DFT results

## GeInSbTe4, free-standing 2D crystal, using the GeBiSbTe4 cell parameters
DFT (LDA) results
remark: doubtful
electron affinity: 5.11 eV

## K2SnGeCl6 (Pm)
DFT-PBEsol results
cell volume per atom: 29.1 Å3/atom

## Zn3Bi2S2Cl8 (C2/m)
HSE06@PBE results
calculated band gap: 3.68 eV

## AgO (P42/mmc), ε_biax = +1.5% in the (001) plane
DFT-PBE results
cell volume per atom: 15.4 Å3/atom
measured: unstrained AgO (C2/c): volume = 13.33 Å³/atom (diffraction)

## fcc Mg
DFT-PBE results
density of states within about 0.2 eV of the Fermi energy: 0.465 states/eV per atom
VRH shear modulus G: 16.31 GPa
Hill-averaged Young's modulus: 42.55 GPa
Voigt-Reuss-Hill Poisson ratio ν_VRH: 0.304
longitudinal sound velocity vl (polycrystalline): 5.742 km s⁻¹
transverse acoustic velocity vT in polycrystalline form: 3.044 km s⁻¹
measured: Mg (P63/mmc): shear modulus = 17.4 GPa (300 K), Poisson's ratio = 0.28 (polycrystal, 293 K), transverse speed of sound = 3.05 km/s (polycrystal, 295 K); Mg (hcp, P63/mmc): Young's modulus = 44 GPa (293 K), longitudinal speed of sound = 5700 m/s (293 K)

## SrHfCu2Sb4 (P4mm), at 4 GPa
PW91 results
density of states within about 0.2 eV of the Fermi energy: 0.360 states/eV per atom

## HfTiO4 (P-4m2)
DFT-PBE results
formation enthalpy: -3.13 eV/atom
measured: HfTiO4 (orthorhombic alpha-PbO2 type, disordered, Pbcn): formation enthalpy = -2034 kJ/mol (powder, 298 K, oxide-melt solution calorimetry with tabulated oxide enthalpies)

## D022 VPd3 (I4/mmm), -1.2% biaxial strain in the (001) plane
MEAM (force field) results
E(ε) − E(0): 1.607 meV/atom
average in-plane normal stress (+ tensile, − compressive): -1.490 GPa